DFT results

compound & symmetry & functional & remark & E_form [eV atom⁻¹] & measured \\
\hline
LiPdIn2 & Fm-3m & PET-OMat-S (machine-learned potential) & - & -0.46 & - \\
Ni3Cu3Al2 & R-3m & PET-OMat-S (machine-learned potential) & - & -0.29 & - \\
PbSi4C5 & I-4m2 & r2SCAN & - & 0.11 & - \\
ordered Sn0.25Ge0.25Si0.5O2 & Pmmm & PBEsol & - & -2.17 & - \\
GeSi3C3Sn & Pm & PET-OMat-S (machine-learned potential) & - & 0.30 & - \\
ScI3O9 & P6_3 & WC & doubtful: it includes the strain energy of another functional's geometry & -0.89 & - \\
Sc3TaO7 & C222_1 & LDA & doubtful: it includes the strain energy of another functional's geometry & -3.65 & - \\
RuCoPtNi & Pmmm & PBEsol & not the ground state & 0.10 & - \\
ordered Na0.75Li0.25Cl & P-43m & MACE-MPA-0 (machine-learned potential) & - & -1.86 & - \\
B2 NiSi & - & optB86b-vdW & - & -0.27 & NiSi (Pnma): formation enthalpy = -86.3 kJ/mol, or -0.447 eV/atom \\
NaCl-type SnSe & - & rVV10 & - & -0.48 & SnSe (Pnma): formation enthalpy = -94.1 kJ/mol (298 K) \\
ordered In0.5Ga0.25Al0.25As & Pm & PBE+D3(BJ) & doubtful: it includes the strain energy of another functional's geometry & -0.26 & - \\
MgCdSn2O4 & P4mm & LDA & doubtful: it includes the strain energy of another functional's geometry & -1.57 & - \\
PbCdPF & P4/nmm & LDA & - & -0.88 & - \\
IrCoSi2 & Pmn2_1 & MACE-MPA-0 (machine-learned potential) & doubtful: it relaxed to a cell whose proportions differ from the given one's by over 8% & -0.61 & - \\
Li3AuB4C4 & P2/m & AM05 & doubtful: it includes the strain energy of another functional's geometry & -0.10 & - \\
TaAs & I4_1md & rev-vdW-DF2 & - & -0.51 & - \\
MnPS3 & C2/m & rev-vdW-DF2 & - & -0.48 & - \\
wurtzite Si0.5Ge0.5 & P6_3mc & PBEsol & - & 0.03 & - \\
Ca2RuPbO6 & P4/mmm & MACE-MPA-0 (machine-learned potential) & - & -1.66 & - \\
TiNbN2 & P4/mmm & MACE-MPA-0 (machine-learned potential) & - & -1.35 & - \\
In3Ag5S4 & Cm & AM05 & doubtful: it includes the strain energy of another functional's geometry & 0.01 & - \\
CsCl-type LiAu & Pm-3m & PBEsol & - & -0.50 & - \\
ScLiSTe & Pmm2 & PET-OMAD-S (machine-learned potential) & - & -1.35 & - \\